Calculated properties

- CaCdBr$_{4}$ (space group P2/m, monoclinic): HSE06@PBE computed VBM–CBM gap 4.13 eV
- CoNi7Si4 (space group P-3m1): PET-OMat-S (machine-learned potential) elastic stiffness constant C$_{44}$ 56.33 GPa, Poisson's ratio from the Hill-averaged bulk and shear moduli 0.362, v$_{L}$ (polycrystal) 6.279 km/s, transverse wave speed c$_{T}$ in a polycrystalline solid 2.921 km/s, elastic Debye temperature θ$_{D}$ 441.8 K
- hexagonal ZrP (space group P63/mmc): MACE-MPA-0 (machine-learned potential) (remark: without LO-TO splitting) ω$_{max}$(Γ) 357 cm⁻¹
- Cs3GaCl6 (space group Fm-3m): PBEsol mass density 3.346 g cm⁻³, ⟨d$_{NN}$⟩ 2.758 Å, lattice constant a 11.06 Å, average of the 6 shortest interatomic distances from the Ga site 2.364 Å
- AgIn (space group P-6m2, hexagonal), -1% strain applied along the [11-20] axis: PBEsol DOS within ~0.2 eV of E$_{F}$ 0.279 states/eV per atom, average v$_{F}$ 11.38 10⁵ m/s, ΔE vs. the undeformed cell 0.307 meV/atom, axial stress under uniaxial loading (tensile positive) -0.251 GPa
- fluorite-type CoSi$_{2}$, under 15 GPa: LAK DOS within ~0.2 eV of E$_{F}$ 0.303 states/eV per atom, average v$_{F}$ 8.106 10⁵ m/s
- Cd$_{3}$SSe$_{2}$ (space group I-4m2, tetragonal): SevenNet-0 (machine-learned potential) average volume per atom 28.7 Å³ per atom
- MgZn2O3 (space group P-3m1), at 6 GPa: PBE (remark: without LO-TO splitting) ω$_{max}$(Γ) 566 cm⁻¹
- CsKMgTe$_{2}$ (space group P-4m2, tetragonal): r²SCAN formation energy -0.90 eV atom⁻¹
- rutile (TiO$_{2}$), under biaxial strain of +1.5% in the (100) plane: GFN1-xTB (tight binding) (remark: without LO-TO splitting) ω$_{max}$(Γ) 656 cm⁻¹; vs lab value: unstrained TiO2 (P42/mnm): highest zone-centre phonon = 828 cm⁻¹ (300 K, polarised Raman)
- W$_{3}$Tc (space group Pm-3n, cubic): MACE-MPA-0 (machine-learned potential) v$_{L}$ (polycrystal) 5.355 km/s, transverse wave speed c$_{T}$ in a polycrystalline solid 2.518 km/s, elastic Debye temperature θ$_{D}$ 339.1 K
- Pb$_{2}$ZrTiO$_{6}$ (space group R3m, rhombohedral): PBE+U (remark: doubtful: it includes the strain energy of another functional's geometry) total energy with respect to the Amm2 structure 0.96 meV/atom
- WTiO$_{4}$ (space group Cmmm, orthorhombic): r²SCAN first-shell O bond distance (max.) 2.020 Å
- Sr$_{4}$V$_{2}$TlO$_{9}$ (space group Fmm2, orthorhombic): PBE+U magnetic moment 0.12 μB per atom
- ordered InSe$_{0.5}$S$_{0.5}$, sheet: WC formation energy -0.49 eV atom⁻¹
- Ni$_{3}$AuAg$_{2}$ (space group P-3m1, trigonal): PBE computed VBM–CBM gap 0.00 eV
- BiFeO2S (space group P4mm), +4.5% uniaxial strain along [110]: PBE mean transverse strain ε$_{trans}$ -1.051 %
- Mg$_{2}$TiGeO$_{6}$ (space group R3, rhombohedral), under 15 GPa: rigid-ion Morse (force field) average volume per atom 9.5 Å³ per atom
- In$_{2}$AlAs$_{3}$ (space group Pm, monoclinic), +1.2% strain applied along the [100] axis: MACE-MPA-0 (machine-learned potential) average volume per atom 27.5 Å³ per atom
- Al$_{4}$TiC$_{4}$ (space group P-3m1, trigonal), +1% strain applied along the [1-100] axis: PBE lattice constant a 3.316 Å, unit cell dimension c 21.57 Å, mass density 3.319 g cm⁻³, ⟨d$_{NN}$⟩ 2.018 Å, minimum first-shell coordination distance d$_{min}$ of Al 1.930 Å, first-shell Al bond distance (max.) 2.186 Å
- ZrSi (space group Cmmm, orthorhombic), optimized from a Cmmm geometry: revPBE DOS within ~0.4 eV of E$_{F}$ 0.531 states/eV per atom
- ordered Mg$_{0.625}$Cd$_{0.375}$S (space group P222, orthorhombic), -0.5% strain applied along the [100] axis: PBEsol ΔE vs. the undeformed cell 0.059 meV/atom, axial stress under uniaxial loading (tensile positive) -0.132 GPa
- SnZnTe$_{2}$, sheet: PBEsol electron band mass 0.30 m₀
- ZrTi3O8 (space group C222), +1.2% biaxial strain in the (100) plane: PBEsol electron band mass 0.66 m₀
- CuInBr$_{4}$ (space group C2/m, monoclinic), lattice fixed to that of CuGaBr$_{4}$: LDA (remark: doubtful: the gap is so narrow that the bands may be inverted) harmonic mean of the directional hole effective masses 1.237 m₀
- ordered Mg$_{0.25}$Zn$_{0.75}$O (space group P3m1, trigonal), +1.5% strain applied along the [0001] axis: PET-OMAD-S (machine-learned potential) ΔE vs. the undeformed cell 1.170 meV/atom, axial stress under uniaxial loading (tensile positive) 2.151 GPa
- Li$_{2}$ScTaS$_{4}$ (space group P2/m, monoclinic), -3% strain applied along the [010] axis: PET-MAD-S 1.6 (machine-learned potential) average volume per atom 16.5 Å³ per atom
- InGaO$_{3}$ (space group R3c, rhombohedral): PBE0 computed minimum direct band gap 3.839 eV; vs lab value: InGaO3 (β-Ga2O3 type, C2/m): band gap = 3.3 eV (approximate)
- ordered MoS$_{1.75}$Se$_{0.25}$ (space group Cm, monoclinic), +1.5% strain applied along the [010] axis: r2SCAN+D3(BJ) average volume per atom 18.4 Å³ per atom
- GaIn$_{2}$Sb$_{3}$ (space group Cc, monoclinic): SevenNet-l3i5+D3(BJ) (machine-learned potential) bulk modulus K 42 GPa
- ordered Al$_{1.5}$Ga$_{0.5}$S$_{3}$ (space group R3, rhombohedral): PBE harmonic mean of the directional hole effective masses 0.659 m₀, VRH shear modulus G 46.04 GPa, modulus of elasticity (Hill average) 118.5 GPa, elastic stiffness constant C$_{11}$ 165.3 GPa, elastic stiffness constant C$_{12}$ 68.52 GPa
- RhAuCd$_{4}$ (space group I422, tetragonal): LDA DOS within ~0.2 eV of E$_{F}$ 0.217 states/eV per atom